CaIn2S3O (Cm), on the lattice of CaBi2S3O; PBEsol (remark: without LO-TO splitting); highest zone-center phonon: 386 cm-1
Ca1 Pb2 Se3 Sr1 Te1 (#6); PET-OMat-S (machine-learned potential); shear modulus (Hill average): 24.21 GPa; Young's modulus (Hill average): 60.86 GPa; highest zone-centre vibration of the computed cell: 175.9 cm⁻¹; Poisson's ratio (Hill average): 0.257; longitudinal speed of sound in a polycrystal: 3.504 km/s; transverse speed of sound in a polycrystal: 2.005 km/s
Al1 Hf2 Si2 (#71); SG4; elastic Debye temperature: 409.8 K
In1 N1 Ti1 Y2 (#123); r²SCAN+SOC; density of states within about 0.2 eV of the Fermi level: 0.362 states/eV per atom; largest spin moment on one atom: 1.160 μB; largest orbital moment on one atom, in size: 0.022 μB
CaAsPN4 (Cc); r2SCAN; mean electronic relative permittivity: 4.483; long-wavelength refractive index (mean over directions): 2.117
YPSe4 (P-1); HSE06+D3; lowest optical phonon at the zone centre (negative if imaginary): 55.63 cm⁻¹
Ag1 Sb1 Sn1 (#216), +1.5% uniaxial strain parallel to [001]; vdW-DF2 (remark: doubtful); lowest optical phonon at the zone centre (negative if imaginary): -32.37 cm⁻¹
C3 Ca3 Se1 (#65), +1.5% uniaxial strain parallel to [010]; HSE06; lattice constant a: 5.546 Å; lattice constant b: 11.01 Å; lattice constant c: 4.887 Å; density: 2.619 g/cm³; mean distance to the nearest neighbour: 2.009 Å; shortest distance from Se to its first shell of neighbours: 2.773 Å
hexagonal PtSn; SOGGA; formation energy: -0.61 eV/atom [lab value: formation enthalpy -0.607 eV/atom (NiAs type, 298 K)]
ordered Ga₀.₅Al₀.₅Se (#62); DD-r²SCANH; calculated smallest direct gap: 2.435 eV
Cu2 Mg1 Sc3 (#123); r2SCAN; volume: 19.2 Å³/atom
Ba2 H7 Re1 (#8), biaxially strained by -0.8% in the (001) plane; PET-OMat-S (machine-learned potential); volume: 14.5 Å³/atom
Fe4 Nb1 Sb4 V3 (#215); GW (G0W0@PBEsol); calculated band gap: 0.36 eV
A15 Fe, (001) plane strained biaxially by +2.4%, remaining dimensions unchanged; MACE-MPA-0 (machine-learned potential); energy relative to the unstrained cell: 14.19 meV/atom; mean in-plane stress, positive in tension: 7.991 GPa
La2 O7 Ti2 (#12); PBEsol; static dielectric constant: 12.8 [lab value: La2 O7 Ti2 (P21): static permittivity 50 (ceramic)]
MgCu2O3 (Pmmn); r2SCAN; lattice constant a: 4.021 Å; lattice constant b: 9.352 Å; lattice constant c: 3.179 Å; density: 5.540 g/cm³; mean distance to the nearest neighbour: 1.928 Å [lab value: a = 4, b = 9.35, c = 3.19 Å (diffraction, on the paper's own axes)]